Computed values

When Cr2 Na3 P3 S12 (P21/c) is measured, the volume is 23.59 Å³/atom (diffraction). r²SCAN predicts that Cr2 Na3 P3 S12 [P2_1/c] has an atomic volume of 24.0 Å^3/atom. r²SCAN gives Ti4Ni3Cu [P2] an atomic volume of 13.6 Å^3/atom. r²SCAN gives Ga3 Hf3 Ta2 [P6_3/mcm] an atomic volume of 18.2 Å^3/atom. r²SCAN+U gives Cl8 Na3 Pu1 [P2] an atomic volume of 29.9 Å^3/atom. r²SCAN+rVV10 predicts that RbCuSbCl5 [C2/c] has an atomic volume of 28.6 Å^3/atom. r²SCAN predicts that Mg1 N1 Sc3 [P2_1/m] has an atomic volume of 19.1 Å^3/atom. r²SCAN gives Cu3 La2 [Cmce] an atomic volume of 20.9 Å^3/atom. r²SCAN+rVV10 gives As4 Ba1 Sr5 [C2/m] an atomic volume of 33.3 Å^3/atom. r²SCAN predicts that Nb12Ga3Ge [Pmmm] has an atomic volume of 17.1 Å^3/atom. r²SCAN predicts that Ag1 F4 K2 Na1 [P2/m] has an atomic volume of 16.0 Å^3/atom. r²SCAN+rVV10 predicts that C14H10FNO2 [P-1] has an atomic volume of 9.2 Å^3/atom. r²SCAN+rVV10 gives C5H3NO5 [C2/c] an atomic volume of 10.4 Å^3/atom. r²SCAN predicts that B3 V1 [Amm2] has an atomic volume of 7.5 Å^3/atom. r²SCAN predicts that Au1 Ga1 Nb1 [P2_1/m] has an atomic volume of 16.9 Å^3/atom. r²SCAN gives N2 O1 Zr2 [P1] an atomic volume of 13.1 Å^3/atom. r²SCAN gives Ir2 Ti1 Zr2 [Immm] an atomic volume of 18.6 Å^3/atom. r²SCAN predicts that MnRhPd2 [P4/mmm] has an atomic volume of 14.5 Å^3/atom. r²SCAN predicts that Pd1 Si2 Sn1 Sr1 [I4mm] has an atomic volume of 21.3 Å^3/atom. r²SCAN gives Fr2NiH4 [P42/mnm] an atomic volume of 24.1 Å^3/atom. r²SCAN gives Ag1 Co1 La2 N1 [P4/mmm] an atomic volume of 20.7 Å^3/atom. r²SCAN predicts that C3 O9 Tm2 [I2_13] has an atomic volume of 13.0 Å^3/atom. r²SCAN predicts that Sr2RuGaN [P4/mmm] has an atomic volume of 21.9 Å^3/atom. r²SCAN+U gives TlAg2CoF8 [P2/m] an atomic volume of 15.0 Å^3/atom. r²SCAN+U+rVV10 gives Cl7 Ni1 Rb2 [C2/c] an atomic volume of 27.6 Å^3/atom.